First-principles data

With DFT-PBE, we obtain for rock-salt HfN (Fm-3m) (+3% biaxial strain in the (001) plane) a D(E) averaged from about 0.2 eV below to about 0.2 eV above E$_{F}$ of 0.320 states/eV per atom, an average electron speed at the Fermi level of 10.25 10⁵ m/s, an intraband plasma frequency ω$_{p}$ (isotropic average) of 8.787 eV, an intraband plasma frequency ω$_{p}$ (E ∥ ab) of 8.650 eV, a c-axis Drude plasma frequency of 9.057 eV and an orientation-averaged ρλ product of 6.885 10⁻¹⁶ Ω m². In the lab, HfN (Fm-3m) shows a plasma energy of 7.3 eV (film, 295 K, Drude-Lorentz fit to published optical spectra) and a plasma energy of 8.09 eV (film, 295 K, Drude-Lorentz fit to published optical spectra).

With DFT-r2SCAN, we obtain for rock salt scandium monoantimonide (at a pressure of 6 GPa) a D(E) averaged from about 0.2 eV below to about 0.2 eV above E$_{F}$ of 0.147 states/eV per atom, an intraband plasma frequency ω$_{p}$ (isotropic average) of 3.006 eV and an orientation-averaged ρλ product of 41.43 10⁻¹⁶ Ω m².

With DFT-PBE, we obtain for yttrium hypocarbide (#166) (biaxially strained by +3% in the (0001) plane) a D(E) averaged from about 0.2 eV below to about 0.2 eV above E$_{F}$ of 1.006 states/eV per atom, an average electron speed at the Fermi level of 1.955 10⁵ m/s, an E$_{strain}$ of 22.39 meV/atom and a mean in-plane normal stress in the tension-positive convention of 4.959 GPa.

Calculations on NaCl-type lanthanum monosulphide (+3% biaxial strain in (001), no Poisson relaxation) with DFT-PBEsol yield a D(E) averaged from about 0.2 eV below to about 0.2 eV above E$_{F}$ of 0.607 states/eV per atom, an average electron speed at the Fermi level of 6.556 10⁵ m/s, an intraband plasma frequency ω$_{p}$ (isotropic average) of 5.551 eV, an intraband plasma frequency ω$_{p}$ (E ∥ ab) of 5.448 eV, a c-axis Drude plasma frequency of 5.752 eV and an orientation-averaged ρλ product of 11.57 10⁻¹⁶ Ω m².

Calculations on alpha-Ti (P63/mmc) (at 9 GPa) with RPBE yield a D(E) averaged from about 0.2 eV below to about 0.2 eV above E$_{F}$ of 1.033 states/eV per atom, an average electron speed at the Fermi level of 2.655 10⁵ m/s, an intraband plasma frequency ω$_{p}$ (isotropic average) of 3.964 eV, an intraband plasma frequency ω$_{p}$ (E ∥ ab) of 3.913 eV, a c-axis Drude plasma frequency of 4.064 eV and an orientation-averaged ρλ product of 11.34 10⁻¹⁶ Ω m². When Ti (P63/mmc) at ambient pressure is measured, the plasma energy is 2.52 eV (Drude fit by eye to infrared optical constants).

With rSCAN, we obtain for alpha-elemental tin a D(E) averaged from about 0.2 eV below to about 0.2 eV above E$_{F}$ of 0.031 states/eV per atom.

With DFT (LDA), we obtain for Heusler ZrCu$_{2}$Al (#225) a D(E) averaged from about 0.2 eV below to about 0.2 eV above E$_{F}$ of 0.303 states/eV per atom and an average electron speed at the Fermi level of 7.293 10⁵ m/s.

With DFT-PBEsol, we obtain for AuIn2 (Fm-3m) a D(E) averaged from about 0.2 eV below to about 0.2 eV above E$_{F}$ of 0.347 states/eV per atom, an average electron speed at the Fermi level of 11.40 10⁵ m/s, an intraband plasma frequency ω$_{p}$ (isotropic average) of 7.386 eV and an orientation-averaged ρλ product of 11.18 10⁻¹⁶ Ω m².

With DFT-PBE, we obtain for A15 Mo$_{3}$Al a D(E) averaged from about 0.2 eV below to about 0.2 eV above E$_{F}$ of 0.425 states/eV per atom.

Calculations on ZnIn2 (Fm-3m) (on the lattice of AuIn2) with DFT-r2SCAN yield a D(E) averaged from about 0.2 eV below to about 0.2 eV above E$_{F}$ of 0.344 states/eV per atom, an intraband plasma frequency ω$_{p}$ (isotropic average) of 8.528 eV and an orientation-averaged ρλ product of 9.498 10⁻¹⁶ Ω m².

Calculations on WC-type zirconium monotelluride with DFT-PBE (remark: doubtful) yield a D(E) averaged from about 0.2 eV below to about 0.2 eV above E$_{F}$ of 0.162 states/eV per atom.

With DFT-r2SCAN, we obtain for tungsten ruthenium silicide (WRuSi) (#216) (remark: doubtful) a D(E) averaged from about 0.2 eV below to about 0.2 eV above E$_{F}$ of 0.056 states/eV per atom.